DFT results

r²SCAN predicts that hafnium(III) nitride (Immm) has a calculated band gap of 0.00 eV. Experimentally, HfN (Fm-3m) has a band gap of 0 eV (a metal, no gap).

rSCAN predicts that a two-dimensional structure of indium monochloride has a calculated band gap of 3.02 eV.

PBE predicts that a (10-10)-oriented GaSn surface (P6_3/mmc) (film 11.5 angstroms in thickness) has a density of electronic states g(E) within roughly 0.2 eV on either side of the Fermi level of 0.429 states/eV per atom.

LDA gives a two-dimensional structure of hexagonal gallium monotelluride (P6_3/mmc) (layer count 4) an ionization energy of 4.76 eV. Experiment gives GaTe (C2/m) an ionisation energy of 4.95 eV.

r²SCAN predicts that a (010)-oriented Sb4Te5Se surface (Cm) (film 4.2 angstroms in thickness) has an ionization energy of 5.02 eV.

PBE predicts that a neutral In antisite on the Ga site (InGa) in In2GaAlP4 (P-42m) (32-atom host supercell) has a mean outward relaxation of the nearest neighbours around the defect of 0.144 angstrom and a maximum host-atom displacement Δr_max of 0.144 angstrom.

r²SCAN predicts that a two-dimensional structure of Td-tungsten(IV) telluride (layer count 2) has a work function of 4.62 eV. Experiment gives WTe2 (Pmn21) a work function of 4.9 eV ((001) face, laser ARPES).

PBEsol predicts that substitutional Sn on the In site (SnIn) in CsAg2In2As3 (P-4m2) (biaxial ε_∥ = -0.75% on (001), 12.5% Sn) has a unit-cell edge length a of 4.381 angstrom, a lattice parameter c of 10.89 angstrom, an average distance from the dopant site to its 8 nearest neighbors of 2.964 angstrom and an atomic volume change ΔΩ/Ω_0 of 1.113 %.

PBE gives titanium orthosilicate (I4_1md) (remark: doubtful: it includes the strain energy of another functional's geometry) an E_f of -2.68 eV/atom.

LDA gives a neutral Mg vacancy (VMg) (site 1 of 2) in Mg3Zn2O5 (R-3m) (supercell size: 40 atoms, reference: pure elements) (remark: doubtful: it includes the strain energy of another functional's geometry) an energy of formation of 8.05 eV.

PET-MAD-S 1.6 (machine-learned potential) predicts that a (010)-oriented AlBNP surface (Cm) (film 4.6 angstroms in thickness) has a surface energy σ of 1.06 J m-2.

MACE-MPA-0 (machine-learned potential) gives RhCoNi3 (Imm2) a G_H of 102.2 GPa, a Young's modulus (Voigt–Reuss–Hill average) of 264.7 GPa, a highest phonon frequency at q = 0 for the cell used in the calculation of 233.9 cm-1, a mixing enthalpy with respect to Immm RhCo4 and Immm RhNi4 of 2.188 meV atom⁻¹, a Poisson's ratio from the Hill-averaged bulk and shear moduli of 0.296 and a longitudinal sound speed in the polycrystalline material of 6.073 km s⁻¹.

PBEsol predicts that Sn3HgSeTe3 (Amm2) has an E_f of -0.25 eV/atom.

PET-MAD-S 1.6 (machine-learned potential) predicts that Ba3NBi (P63/mmc) has an E_f of -1.04 eV/atom.

PET-OMAD-S (machine-learned potential) predicts that HfZrSe2Te2 (C2/m) (remark: doubtful: it includes the strain energy of another functional's geometry) has an E_f of -1.09 eV/atom.

HSE06 predicts that a two-dimensional structure of Pt3TeS2Se3 (remark: doubtful: it includes the strain energy of another functional's geometry) has an enthalpy of mixing from the two-dimensional end members PtSSe and PtTeSe of the same structure type of -5.029 meV atom⁻¹.

PBEsol predicts that the (100) surface of NiCuAl2 (Imm2) (6.9 Å film) has a work function of 4.38 eV.

r²SCAN gives La substituting for Ca in CaFCl (P63/mmc) (1 in 8) a total spin magnetic moment of the cell of 0.926 μB and a largest local magnetic moment (spin contribution) of 0.281 μB.

PBE predicts that rocksalt zirconium(III) nitride has a density of electronic states g(E) within roughly 0.2 eV on either side of the Fermi level of 0.337 states/eV per atom and a Fermi-surface average of v_F of 10.11 10⁵ m/s.

MACE-MPA-0 (machine-learned potential) gives HfZr2TiSi4 (Pm) a G_H of 101.4 GPa, a Young's modulus (Voigt–Reuss–Hill average) of 249.0 GPa and a Poisson's ratio from the Hill-averaged bulk and shear moduli of 0.228.

HSE06@PBE gives the (0001) surface of beta-Si3N4 (P63/m) (5.8 Å film) a calculated band gap of 3.72 eV. In the lab, bulk Si3N4 (amorphous) shows a band gap of 5.0 eV (approximate value).

r²SCAN gives half-Heusler magnesium silver antimonide a unit-cell edge length a of 6.507 angstrom.

LDA predicts that LaLuAl2O6 (I-42m) has a harmonic average of the effective mass of holes over crystal directions of 1.090 m₀.

MACE-MPA-0 (machine-learned potential) gives a two-dimensional structure of plumbous iodide an average in-plane Young's modulus of the sheet of 13.67 N/m.